Simulation summary

[PBEsol] Au2In3Sb in R3m, cadmium-on-indium substitution (site 1 of 3), 1/12 substitution (remark: doubtful): unit-cell parameter c = 23.05 Å
[rev-vdW-DF2] NiOS in R3m (remark: doubtful): unit-cell parameter c = 14.59 Å
[PBEsol] Ga2CS in R3m: unit-cell parameter c = 18.27 Å
[PBEsol] CaO6PbTi2 in Pmm2 (remark: doubtful): unit-cell parameter c = 4.390 Å
[PBEsol] AlCo2Fe in P4/mmm, molybdenum-on-iron substitution, 25% Mo-doped (remark: doubtful): unit-cell parameter c = 2.855 Å
[PBE] In2GeCl3I3 in R3m (remark: doubtful): unit-cell parameter c = 18.43 Å
[PBE] RbO3Cl in R3m, Sr substituting for Rb, 25% Sr (remark: doubtful): unit-cell parameter c = 9.728 Å, volume change per atom = -4.233 %
[PBE] Hf3N8Si3 in R3, carbon-on-nitrogen substitution (next to 2 Si), 1/16 substitution: unit-cell parameter c = 6.596 Å, mean distance between the dopant and its 2 nearest neighbours = 1.920 Å, volume change per atom = -0.103 %
[PBE+D3(BJ)] BiTeCl in P63mc, Sb substituting for Te, under +4.5% of biaxial strain in the (0001) plane (on the ordered crystal's own axes), 12.5% Sb (remark: doubtful): unit-cell parameter c = 11.47 Å, volume change per atom = -1.484 %
[PBEsol] AlInMgO4 in R3m, mercury-on-aluminum substitution, 1/4 substitution (remark: doubtful): unit-cell parameter c = 25.17 Å
[rVV10] ordered W0.5Mo0.5STe in P3m1, arsenic-on-sulfur substitution (next to 3 W), 25% As-doped (remark: doubtful): unit-cell parameter c = 13.23 Å
[LDA] NiO4W in P2/c (remark: doubtful): unit-cell parameter c = 4.839 Å, mean nearest-neighbour distance = 1.858 Å, shortest interatomic distance = 1.795 Å; vs measured: a = 4.6, b = 5.666, c = 4.912 Å (powder X-ray diffraction, on the paper's own axes)
[PBE] GeN4Si2 in I-42d, indium-on-silicon substitution, 25% In-doped: unit-cell parameter c = 6.901 Å, mean distance between the dopant and its 4 nearest neighbours = 2.045 Å, volume change per atom = 10.76 %
[PBE] AuLiO in I4/mmm, lead-on-lithium substitution, 12.5% Pb-doped: unit-cell parameter c = 4.238 Å, mean distance between the dopant and its 4 nearest neighbours = 2.685 Å, volume change per atom = 7.431 %
[PBEsol] Mo2Zr in I4_1/amd, scandium-on-zirconium substitution, 25% Sc doping, -0.8% biaxial strain in the (001) plane (remark: doubtful: differences from other cells or methods may come from unequal k-meshes, smearings or other settings): unit-cell parameter c = 7.597 Å, mean distance between the dopant and its 16 nearest neighbours = 3.148 Å, volume change per atom = -0.263 %
[PBE] quartz (O2Si) in P3_221, antimony-on-silicon substitution, 1/9 substitution: unit-cell parameter c = 5.439 Å, mean distance between the dopant and its 4 nearest neighbours = 1.990 Å, volume change per atom = 5.784 %
[PBE] ordered Hf0.6Ti0.4N in R-3m, zirconium-on-hafnium substitution (site 1 of 2), 16.7% Zr-doped (remark: doubtful): unit-cell parameter c = 38.30 Å
[r2SCAN] α-BiLi (remark: doubtful): unit-cell parameter c = 4.231 Å; vs measured: a = 3.361, c = 4.247 Å (α, tetragonal)
[PBEsol] O3W in P2_1/c: unit-cell parameter c = 7.682 Å, β angle of the conventional unit cell = 90.33 °
[PBE] Ag2O6SbTa in R-3 (remark: doubtful): unit-cell parameter c = 13.84 Å
[PBEsol] KNi2Se2 in I4/mmm, rubidium-on-potassium substitution, 1/5 substitution (remark: doubtful): unit-cell parameter c = 12.92 Å
[r2SCAN] LaTi3Si4 in Pm, Sb substituting for Si (site 3 of 4), 25% Sb (remark: doubtful): unit-cell parameter c = 7.275 Å, volume change per atom = 6.366 %
[PBE] ordered PbS0.5Se0.25Te0.25 in Cm, arsenic-on-sulfur substitution (site 2 of 2), 12.5% As-doped (remark: doubtful): unit-cell parameter c = 7.716 Å, volume change per atom = 1.912 %
[PBE] As2BaCuZn in I-4m2, nickel-on-zinc substitution, 20% Ni-doped (remark: doubtful): unit-cell parameter c = 12.68 Å